DFT results

Compound  Symmetry  System  Method  Result  observed
Y₅ScN₆(0 1 0)  C2/m  5.1 Å film  HISS  calculated band-gap energy 0.55 eV  -
ZnSnO3  Pnc2  -  DD-r2SCANH  calculated widest gap in the density of states around EF 3.567 eV; calculated electronic gap between occupied and empty levels 3.567 eV  ZnSnO3 (R-3): band gap = 3.7 eV (powder, optical absorption)
TiIn  -  (001) slab, about 10 Å thick ({10-10} on the underlying hexagonal axes), with Au for the outermost In  PBEsol  magnetic moment 0.37 μ_B/atom  -
YNiSiN(1 0 0)  P4/nmm  5.4 Å film  r²SCAN  calculated band-gap energy 0.00 eV  -
AgCuTl2Cl6  I4/mmm  (100) surface, 6.9 Å film  PBEsol  electron affinity (EA) 6.06 eV  -
ScVO4  Cmcm  Sn substituting for V, 1 in 6  HSE06  substitution energy E_sub 7.20 eV  -
CaN₆  Fddd  As_N defect (2-fold site), 1 in 36  PBEsol  calculated widest gap in the density of states around EF 2.180 eV; calculated electronic gap between occupied and empty levels 2.180 eV  -
Mo2AsS2  P21/m  (010) surface, 6.3 Å film  PET-OMAD-S (machine-learned potential)  surface energy γ 1.35 J/m²  -